Computed values

tetragonal Si2GeSn in No. 115, under uniaxial strain of -1.6% in the [110] direction
functional: PET-OMAD-S (machine-learned potential)
volume: 23.8 Å³/atom

titanium(IV) oxide(B), [010] axis strained by +3.6%, remaining dimensions unchanged
functional: GFN1-xTB (tight binding)
remark: doubtful
electron effective mass: 2.80 m_e
lab value: unstrained TiO2 (anatase, I41/amd): electron mass 1 m_e (single crystal)

B1 lithium chloride
functional: HSE06@PBE
calculated band gap: 7.55 eV
lab value: band gap 9.4 eV

Sn3GeSSe2Te, two-dimensional (2D) nanosheet
functional: HSE
calculated band gap: 1.40 eV

orthorhombic Ga4P2AsSb in No. 25, -2% (100) biaxial strain
functional: GGA-PBE
lattice constant a: 4.104 Å
lattice constant b: 7.961 Å
lattice constant c: 5.620 Å
density: 4.861 g/cm³
mean distance to the nearest neighbour: 2.428 Å
shortest distance from P to its first shell of neighbours: 2.389 Å

Zn3S2Te in I-4m2, -4.5% biaxial strain in the (001) plane
functional: GGA-PBE
strain normal to the (001) plane: 5.021 %

monoclinic Sb2SeTe2 in No. 12, +1% (001) biaxial strain
functional: GGA-PBEsol
longest distance from Te to its first shell of neighbours: 3.186 Å
strain normal to the (001) plane: -0.842 %

tetragonal YLaZnO4 in No. 107
functional: GGA-PBE
electron effective mass: 0.59 m_e

tetragonal Co6WTa in No. 123, -2.4% (001) biaxial strain
functional: SevenNet-0 (machine-learned potential)
volume: 11.7 Å³/atom

orthorhombic FeMo in No. 67, under uniaxial strain of +1% in the [100] direction
functional: GGA-PBEsol
density of states within about 0.2 eV of the Fermi level: 0.761 states/eV per atom
spin polarisation near the Fermi level: -1.90 %
largest spin moment on one atom: 2.213 μB
energy relative to the unstrained cell: 0.864 meV/atom
uniaxial stress, positive in tension: 2.191 GPa

Ruddlesden-Popper distrontium stannate in No. 139
functional: GGA-PBE
volume: 15.3 Å³/atom

hexagonal NbB2 (niobium diboride) in No. 191, under 16 GPa pressure
functional: MS2
density of states within about 0.2 eV of the Fermi level: 0.320 states/eV per atom
mean Fermi velocity: 8.746 10⁵ m/s

trigonal AlGaScN3 in No. 156
functional: GGA-PBEsol
remark: without LO-TO splitting
highest zone-center phonon: 731 cm-1

tetragonal IrLaCsO4 in No. 107, in the RbLaIrO4 lattice
functional: GGA-PBE
density of states within about 0.2 eV of the Fermi level: 0.591 states/eV per atom

trigonal Ge4SnC3 in No. 156, +1.5% (0001) biaxial strain
functional: GGA-PBE
density of states within about 0.2 eV of the Fermi level: 0.208 states/eV per atom
energy relative to the unstrained cell: 4.528 meV/atom
mean in-plane stress, positive in tension: 3.089 GPa

Hf4S7Se in P3m1, -1.5% biaxial strain in the (0001) plane
functional: r2SCAN+rVV10
electron effective mass: 0.50 m_e